According to MACE-MPA-0 (machine-learned potential), Mn3Co3Sn2 [P-4m2] has a volume of 14.0 Å³/atom. At the DFT (PBE) level, InGaAlAs3 [Imm2] shows a volume of 25.5 Å³/atom. According to DFT (PBE), LaYO3 [P21/m] has a volume of 15.2 Å³/atom. According to DFT (PBE), tetragonal PbTiO3 (+1.5% strain applied along the [100] axis) has a volume of 14.1 Å³/atom. When unstrained PbTiO3 (P4mm) is measured, the volume is 12.62 Å³/atom (298 K, diffraction). According to DFT (PBE), TaC [P63/mmc] has a volume of 13.2 Å³/atom. Measurements on TaC (Fm-3m) find a volume of 11.04 Å³/atom (diffraction). At the DFT (PBE) level, BaSrHf2O6 [P4/mmm] (67% unlike-species pairs, P4/mmm ordering) shows a volume of 14.5 Å³/atom. According to MACE-MPA-0 (machine-learned potential), hcp Cu [P63/mmc] (+2% uniaxial strain along [11-20]) has a volume of 12.1 Å³/atom. Measurements on unstrained Cu (Fm-3m) find a volume of 11.81 Å³/atom (diffraction). At the rSCAN level, zinc-blende GaAs [F-43m] shows a volume of 22.7 Å³/atom. As measured, it has a volume of 22.59 Å³/atom (diffraction). According to DFT (PBEsol), NaAg2NbTe4 [I-42m] has a volume of 32.9 Å³/atom. According to PBE+U, EuCu5In [R-3m] has a volume of 16.7 Å³/atom. Experimentally, it has a volume of 16.35 Å³/atom (293 K, diffraction). At the SevenNet-0+D3(BJ) (machine-learned potential) level, 6H-SiC [P63mc] (started as P63mc (form 2)) shows a volume of 10.3 Å³/atom. When it is measured, the volume is 10.36 Å³/atom (6-layer polytype, diffraction). According to DFT (PBEsol), VCr2O6 [Cmmm] has a volume of 9.4 Å³/atom. According to DFT-LDA, LiGaBr4 [Cmmm] has a volume of 23.8 Å³/atom. At the DFT (PBE) level, GaAl3N4 [Pmc21] (Pmc21 order with 42% unlike pairs) shows a volume of 10.9 Å³/atom. According to DFT (PBEsol), LuYAl2O6 [Fm-3m] has a volume of 9.8 Å³/atom. According to PET-OMat-S (machine-learned potential), Sr2InSbS6 [Pmm2] has a volume of 27.2 Å³/atom. At the PET-OMat-S (machine-learned potential) level, TaVCN [P4/mmm] shows a volume of 10.2 Å³/atom. According to PW91, CdTiBi2 [R3m] has a volume of 30.1 Å³/atom. According to DFT (PBE), hexagonal MnNiGe has a volume of 12.7 Å³/atom. At the DFT (PBEsol) level, Si2GeO6 [C222] shows a volume of 14.6 Å³/atom. According to EAM (force field), CoPd [P-6m2] has a volume of 13.2 Å³/atom. At the DFT (PBEsol) level, TaN [P-62m] shows a volume of 11.2 Å³/atom. In experiments on TaN (P-62m), the volume is 11.34 Å³/atom (diffraction). According to PBE+U, AgFeSnO4 [Pmc21] has a volume of 12.1 Å³/atom. According to DFT (PBE), InGa2BN4 [Pm] has a volume of 11.2 Å³/atom. At the PET-OMat-S (machine-learned potential) level, SnGe [R-3m] shows a volume of 30.4 Å³/atom. According to PET-OMat-S (machine-learned potential), PdReS4 [Imma] has a volume of 19.9 Å³/atom. At the MACE-MPA-0 (machine-learned potential) level, ZnSiO3 [R32] (-2% uniaxial strain along [0001]) shows a volume of 9.1 Å³/atom. As measured, unstrained ZnSiO3 (C2/c) has a volume of 11.05 Å³/atom (diffraction). According to DFT (PBEsol), Ba2TiVS6 [P-3m1] (+0.75% strain applied along the [11-20] axis) has a volume of 21.5 Å³/atom. At the PET-OMat-S (machine-learned potential) level, Pt2Cu2InAl [P-6m2] shows a volume of 14.9 Å³/atom. According to PET-OMAD-S (machine-learned potential), W2MoO9 [Cmmm] has a volume of 15.0 Å³/atom. At the DFT (PBE) level, Ni4Bi3Sb [P-6m2] shows a volume of 19.7 Å³/atom. According to DFT (PBEsol), TiIrO4 [Cmmm] has a volume of 10.5 Å³/atom.